First-principles data

Q: What does SevenNet-0 (machine-learned potential) give for hexagonal Zn₂Al₂O₅ (space group P6₃/mmc, no. 194)?
A: The elastic constant C44 is 53.93 GPa, the νH is 0.354, the longitudinal sound velocity vl (polycrystalline) is 7.199 km s⁻¹, the S-wave velocity of the polycrystalline material is 3.421 km s⁻¹ and the θD^el is 522.0 K.

Q: What does PBEsol give for orthorhombic PtPb₄ (space group Ccce, no. 68)?
A: The cell volume per atom is 27 Å³/atom.
Measurements on PtPb4 (P4/nbm) find a volume of 26.55 Å³/atom (diffraction).